Calculated properties

crystal  symmetry  functional  volume [Å³/atom]  lab value
Al2IrMg  P42/mnm, no. 136  HSE06 hybrid DFT  18  -
BiF4Rb  Ama2, no. 40  r2SCAN meta-GGA  20  -
O6Sr4Ta  I4/mcm, no. 140  r2SCAN meta-GGA  16  -
carborundum (SiC)  P63, no. 173  r2SCAN meta-GGA  10  SiC (R3m): volume = 10.36 Å³/atom (diffraction)
BiO4Sr2  Pbam, no. 55  r2SCAN meta-GGA  16  -
AgCuO4V  Pnma, no. 62  r2SCAN+U  12  -
NO3S4TaZr3  P21, no. 4  r2SCAN meta-GGA  15  -
AgAuCdGeTe4  I-4, no. 82  r2SCAN meta-GGA  32  -